Computed values

Within r²SCAN+D3(BJ), 1T-TaTe2 (P-3m1) is found to have a volume of 27 Å³ per atom. Measurements on TaTe2 (C2/m) find a volume of 26.32 Å³/atom (diffraction). La2MnPt3As4 (P-4m2) (spins alternating (100) planes) was studied in r2SCAN meta-GGA, where its density of states within about 0.4 eV of the Fermi level equals 0.329 states/eV per atom, its largest spin moment on one atom equals 3.994 μB and its energy relative to the ferromagnetic start equals 15.46 meV per Mn atom. Within MACE-MPA-0 (machine-learned potential), Zn2V3MnO8 (R-3m) (-0.75% biaxial strain in the (0001) plane) is found to have a volume of 11 Å³ per atom. Within r2SCAN meta-GGA, F6MgMnRb2 (Fm-3m) (ferromagnetic order) is found to have a largest spin moment on one atom of 4.617 μB. Within GGA-PBEsol, CoHfSi (R-3m) is found to have a density of states within about 0.2 eV of the Fermi level of 0.354 states/eV per atom, a shear modulus (Hill average) of 59.44 GPa, a Young's modulus (Hill average) of 158.4 GPa, an elastic constant C11 of 224.8 GPa, an elastic constant C12 of 141.8 GPa and an elastic constant C13 of 121.3 GPa. Ba2In2O5 (Ima2) (uniaxial strain ∥ [010]: +2%, transverse dimensions constant) was studied in r2SCAN meta-GGA, where its mean electron mass equals 0.27 electron masses. AlAsSiS (P3m1) (+0.5% biaxial strain in the (0001) plane) was studied in HSE06+D3, where its mean electron mass equals 0.56 electron masses. AsHgIn (C2/m) (+2.4% strain applied along the [001] axis) was studied in GGA-PBEsol, where its longest distance from As to its first shell of neighbours equals 3.289 Å and its mean transverse strain equals -0.858 %.